According to DFT-HSE06, potassium gallium hydride (KGaH4) in #216 has an atomic volume of 16.8 A^3/atom. In the lab, KGaH4 (Pnma) shows a volume of 15.26 Å³/atom (diffraction). At the DFT-PBEsol level, sodium lanthanum lithium chloride (NaLaLi2Cl6) in #146 shows an atomic volume of 23.2 A^3/atom. At the DFT-r2SCAN level, α-YSF in #129 shows an atomic volume of 16.2 A^3/atom. Measurements on YSF (P63/mmc) find a volume of 19.88 Å³/atom (diffraction). According to DFT-r2SCAN, cesium strontium manganese bromide (Cs2SrMnBr6) in #225 has an atomic volume of 36.4 A^3/atom.